Computed values

Formula, Symmetry, Method, V/N [Å^3/atom], measured
monoclinic SrSeO₄, "P2₁/c, No. 14", GGA-PBEsol, 14.5, volume 14.52 Å³/atom (diffraction)
fct FePt, -, vdW-DF3-opt2, 13.6, volume 13.80 Å³/atom (diffraction)
orthorhombic SrGa₂S₄, "Fddd, No. 70", r2SCAN+D4, 23.3, -
tetragonal TmNi₂B₂C, "I4/mmm, No. 139", MS2, 10.4, -
Ni, -, vdW-DF-cx, 10.5, volume 10.94 Å³/atom (diffraction)
monoclinic CsInTe₂, "C2/c, No. 15", r2SCAN+D3, 43.3, "volume 42.56 Å³/atom (293 K, diffraction)"
CdCr₂Se₄ spinel, -, vdW-DF-cx, 22.1, volume 22.07 Å³/atom (diffraction)
cubic Laves phase YIr₂, -, HSE06+D3, 17.0, volume 17.58 Å³/atom (diffraction)
K2Zn(CN)4, Fd-3m, optB88-vdW, 21.9, volume 22.41 Å³/atom (diffraction)
monoclinic NaSmP₂S₆, "P2₁/c, No. 14", DFT-LDA, 20.5, volume 21.80 Å³/atom (diffraction)
monoclinic WCl₄, "C2/m, No. 12", DFT-LDA, 21.4, -
monoclinic TaCl₃, "C2/m, No. 12", optB86b-vdW, 23.0, TaCl3 (Fd-3m): volume 41.17 Å³/atom (diffraction)
orthorhombic KIn(TeO₃)₂, "Pnma, No. 62", BEEF-vdW, 17.6, "volume 16.01 Å³/atom (298 K, diffraction)"
tetragonal Bi₂O₂Se, "I4/mmm, No. 139", AM05, 18.3, volume 18.49 Å³/atom (diffraction)
trigonal Ba₅Nb₄O₁₅, "P3̄m1, No. 164", PBE+D3, 14.3, "volume 14.28 Å³/atom (298 K, diffraction)"
Al, -, RPBE, 16.8, volume 16.41 Å³/atom (diffraction)
grossite CaAl₄O₇, -, GGA-PBEsol, 12.4, "volume 12.42 Å³/atom (295 K, diffraction)"
erlichmanite (OsS₂), -, HSE06+D3, 14.3, volume 14.79 Å³/atom (diffraction)
trigonal ZrSeS, "P3m1, No. 156", r2SCANh, 25.4, -
layered perovskite Sr₂Nb₂O₇, "Cmc2₁, No. 36", r2SCAN+D3, 13.7, volume 13.58 Å³/atom (diffraction)
rocksalt MgS, "Fm3̄m, No. 225", B3LYP, 18.1, volume 17.61 Å³/atom (diffraction)
BiCuOSe, P4/nmm, GGA-PBEsol, 16.9, -
B2 ZrRu, -, HSE06 hybrid DFT, 17.1, volume 17.21 Å³/atom (diffraction)
rocksalt PbTe, "Fm3̄m, No. 225", vdW-DF2, 39.2, volume 33.73 Å³/atom (diffraction)
orthorhombic Li₄GeS₄, "Pnma, No. 62", LAK, 19.0, volume 18.59 Å³/atom (diffraction)
D019 Sc₃In, -, B3LYP, 23.5, volume 23.13 Å³/atom (diffraction)
CaO, -, revPBE+D3, 13.7, "volume 13.92 Å³/atom (300 K, diffraction)"
ilmenite MgTiO₃, -, HSE06 hybrid DFT, 10.2, volume 10.25 Å³/atom (diffraction)
TiBr4, Pa-3, r2SCAN+D4, 35.4, volume 35.67 Å³/atom (diffraction)
CaF2, Fm-3m, revTPSS, 13.6, "volume 13.59 Å³/atom (298 K, diffraction)"
tetragonal Cu₂ZnGeSe₄, "I4̄, No. 82", revPBE+D3, 21.3, Cu2ZnGeSe4 (I-42m): volume 21.73 Å³/atom (diffraction)
Ba3P3O10Cl, Pca21, r2SCAN+rVV10, 16.4, "volume 16.64 Å³/atom (293 K, diffraction)"